First-principles data

PET-OMat-S (machine-learned potential) run on Ti₂Sn (P6₃/mmc, #194), ε_biax = +1.2% in the (101̄0) plane finished: average volume per atom = 18.7 Å³/atom; vs experimental value: unstrained Ti2Sn (P63/mmc): volume = 17.81 Å³/atom (diffraction)
PET-MAD-S 1.6 (machine-learned potential) run on CdSn₄Se₅ (I4/mmm, #139) (remark: without LO-TO splitting) finished: highest phonon wavenumber at q = 0 (without LO–TO splitting) = 173 cm⁻¹
GGA-PBEsol run on Fe₈GaC₄ (I4/m, #87), cell parameters taken from Fe₈GaN₄ finished: net magnetization = 0.72 μ_B/atom
HSE run on KGdSeS (P2/m, #10) finished: net magnetization = 1.75 μ_B/atom